## TaCO4 (Immm)
r2SCAN+rVV10 results
volume per atom: 12.4 Å3/atom

## Zr5O3 (P21)
DFT-r2SCAN results
volume per atom: 15.2 Å3/atom

## LiCaCu3Ru3O12 (R-3)
r2SCAN+U results
volume per atom: 10.2 Å3/atom

## W4MnSi2 (Cmmm)
DFT-r2SCAN results
volume per atom: 13.9 Å3/atom

## Sr2Bi2NiMnGe2O12 (Cc)
DFT-r2SCAN results
volume per atom: 11.5 Å3/atom

## TiVPd2Si2 (P21/m)
DFT-r2SCAN results
volume per atom: 14.4 Å3/atom

## Cs8MnGa7O16(OH)4 (P1)
r2SCAN+rVV10 results
volume per atom: 16.8 Å3/atom

## sulfur (P2/c), non-spin-polarized
r2SCAN+rVV10 results
volume per atom: 28.4 Å3/atom
expt.: S (Fddd): volume 25.52 Å³/atom (diffraction)

## Mn5Al2Si3 (I4/mmm)
DFT-r2SCAN results
volume per atom: 13.2 Å3/atom

## Ti6MnGe (Cmc21)
DFT-r2SCAN results
volume per atom: 16.6 Å3/atom

## CaZrO (P3m1)
DFT-r2SCAN results
volume per atom: 17.1 Å3/atom

## CuNi4O5 (C2/m)
r2SCAN+U results
volume per atom: 9.3 Å3/atom

## Fe4CoBe2Si (I4/mcm)
DFT-r2SCAN results
volume per atom: 10.5 Å3/atom

## Mg6Ti8N7 (P-3m1)
DFT-r2SCAN results
volume per atom: 13.2 Å3/atom

## Ge2Se5 (P2/c)
r2SCAN+rVV10 results
volume per atom: 28.9 Å3/atom

## Ca4AuSb3 (C2/c)
DFT-r2SCAN results
volume per atom: 32.4 Å3/atom